Computed values

compound	symmetry	case	functional	remark	result	expt.
hcp Pt	P63/mmc	-	r²SCAN	doubtful	mean density of states in a window of roughly ±0.4 eV centred on EF 1.489 states/eV per atom	-
ordered Ge0.5Si0.5N	I-42d	-	GGA-PBE	-	mean density of states in a window of roughly ±0.4 eV centred on EF 0.096 states/eV per atom	-
Ti2Cr6CN3	C2	-	MACE-MPA-0 (machine-learned potential)	-	bulk modulus B0 164 GPa	-
TaWMo2	Fm-3m	-	PET-OMAD-S (machine-learned potential)	-	lowest optical-branch frequency at the BZ center (negative for an imaginary mode) 161.0 cm⁻¹	-
wurtzite AlAs	P63mc	(11-20) surface, 6.0 Å film	HSE06@PBE	-	electron affinity 4.23 eV	AlAs (zincblende, F-43m): electron affinity = 3.5 eV (298 K)
NaLiSe	F-43m	-	HSE	-	calculated bandgap 3.44 eV	-
Te	Pm-3m	-	GGA-PBE	-	mean atomic volume 32.5 Å³ per atom	Te (P3121): volume = 33.94 Å³/atom (diffraction)
Cs3BrI2 (100) surface	Cmmm	slab thickness = 6.3 Å	PBE0@PBE	-	electron affinity 0.91 eV	-